Ni₅Cu₂ (space group C2/m) was studied in r²SCAN, where its V/N equals 10.8 Å³/atom.
Within r²SCAN, KVF₆ (space group R3̄m) is found to have a V/N of 14.2 Å³/atom.
Within r²SCAN, TaCo2Ni (space group P4/mmm) is found to have a V/N of 11.8 Å³/atom.
NaPaIr₂ (space group Fm3̄m) was studied in r²SCAN, where its V/N equals 18.5 Å³/atom.
Within r²SCAN+rVV10, Cd₂I₃ (space group P3̄m1) is found to have a V/N of 36.3 Å³/atom.
Within r²SCAN, LaIrSi₃ (space group I4mm) is found to have a V/N of 18.1 Å³/atom. In the lab, it shows a volume of 18.04 Å³/atom (diffraction).
Within PBE, MgCu4Sn-type LaMgNi₄ is found to have a V/N of 15.2 Å³/atom.
L21 Pd₂ZrSn was studied in r²SCAN, where its V/N equals 17.9 Å³/atom.
NaHf₄P₅ (space group C2/m) was studied in r²SCAN, where its V/N equals 18.6 Å³/atom.
Within r²SCAN+rVV10, Li₂Ce₄N₄S₃ (space group I4/mmm) is found to have a V/N of 16.8 Å³/atom.
BaPd₂P₂ (space group P4/mmm) was studied in r²SCAN, where its V/N equals 20.9 Å³/atom.
Li₂OsO₅ (space group R32) was studied in r²SCAN, where its V/N equals 14.1 Å³/atom.
SrIr₂Si₂ (space group I4/mmm) was studied in r²SCAN, where its V/N equals 17.8 Å³/atom.
Within r²SCAN+U, Ba2CeNiO6 (space group Fm-3m) is found to have a V/N of 13.9 Å³/atom.
Within r²SCAN, ThOs₂B₂ (space group Fddd) is found to have a V/N of 15.2 Å³/atom.
Within r²SCAN, BaCu₃Se₃ (space group Cmcm) is found to have a V/N of 22.0 Å³/atom.
YNbSi (space group P4/nmm) was studied in r²SCAN, where its V/N equals 20.9 Å³/atom.
Within PBE, ZrAs (space group Fm-3m) is found to have a V/N of 20.4 Å³/atom. When ZrAs (P63/mmc) is measured, the volume is 20.16 Å³/atom (diffraction).
Within r²SCAN+rVV10, sulvanite Cu₃NbSe₄ is found to have a V/N of 22.1 Å³/atom.
PtGaAl (space group F4̄3m) was studied in r²SCAN, where its V/N equals 17.2 Å³/atom.
GdIr2P (space group P6222) was studied in r²SCAN, where its V/N equals 18.0 Å³/atom.
Within r²SCAN, HfMoGe (space group Pnma) is found to have a V/N of 17.1 Å³/atom.
Within r²SCAN, Cs₂Zn₂O₃ (space group C2/m) is found to have a V/N of 18.7 Å³/atom.
SrPuN₂ (space group R3̄m) was studied in r²SCAN, where its V/N equals 16.5 Å³/atom.
AcPdSi (space group I4₁md) was studied in r²SCAN, where its V/N equals 24.1 Å³/atom.
Within r²SCAN, perovskite CaZrS₃ is found to have a V/N of 22.3 Å³/atom.
Sr₂PtH₆ (space group Cmce) was studied in r²SCAN, where its V/N equals 12.1 Å³/atom.
gasparite-(La) (LaAsO₄) was studied in r²SCAN+rVV10, where its V/N equals 13.7 Å³/atom.
Within r²SCAN+rVV10, KAlTe₂ (space group C2/c) is found to have a V/N of 35.1 Å³/atom.
Within PBEsol, BaNiAs (space group Pnma) is found to have a V/N of 23.5 Å³/atom.
Within optB86b-vdW, TlBiF₈ (space group Cmmm) is found to have a V/N of 15.5 Å³/atom.
GdPt2B2C (space group I4/mmm) was studied in r²SCAN, where its V/N equals 12.9 Å³/atom.